Computed values

Ag5 Ba2 La1 S6 (C2/m, no. 12) was studied in r²SCAN, where its volume per atom equals 24.0 A^3/atom. Experimentally, it has a volume of 23.47 Å³/atom (diffraction).

Within r2SCAN+rVV10, LiMnSb (F-43m) is found to have an electron band mass of 0.79 m_e.

Within r²SCAN, Br3 Rh1 (C2/m, no. 12) is found to have an optical permittivity ε_opt of 6.18.

Ag1 Cs1 O6 Ta2 (R3m, no. 160) was studied in r2SCAN, of the electrons alone, where its refractive index equals 2.285 and its optical birefringence equals 0.076.

Ga2 Yb1 Zn2 (I4/mmm, no. 139) was studied in r²SCAN, where its enthalpy of formation equals -0.46 eV per atom.

L12 Fe3Pt was studied in r²SCAN, where its volume per atom equals 13.1 A^3/atom. In experiments on it, the volume is 12.97 Å³/atom (diffraction).

C2 Hg1 N3 (P-1, no. 2) was studied in r2SCAN, of the electrons alone, where its optical birefringence equals 0.707 and its refractive index equals 1.979.

Within crystal optics for second-harmonic generation (r2SCAN+rVV10's bands, shifted to HSE06's gap), Be1 Ca1 O4 Si1 (I-4, no. 82) (wavelength: 1064) is found to have a birefringence at 1064 nm of 0.012 and a shortest wavelength generated by phase-matched frequency doubling of 655 nm.

Cl2 Hg1 O2 Sr2 (C2/m, no. 12) was studied in r²SCAN, where its optical permittivity ε_opt equals 3.33, its lowest zone-center optical phonon frequency equals 39 cm-1, its highest zone-centre vibrational frequency including the LO shift equals 652 cm-1, its lowest IR-active phonon frequency equals 39 cm-1 and its static birefringence Δn(0) equals 2.88.

D1a WNi4 was studied in time-dependent LDA, where its main EELS peak energy (TDDFT) equals 27.3 eV.

Y6Cu5Si7 (P-62m) (wavelength: 633, thickness: 10) was studied in GGA-PBEsol, where its CIELAB b* equals 1, its chroma in the L*a*b* color space equals 1, its solar absorptance αs (flat surface) equals 48 %, its luminous transmittance in daylight (10 nm film) equals 35 %, its bandwidth of hyperbolic dispersion equals 0.00 eV and its polarization contrast in reflectance at 633 nm equals 3 points.

I2 Pb3 S3 Sn1 (P3m1, no. 156) was studied in r2SCAN+rVV10, where its enthalpy of formation equals -0.62 eV per atom.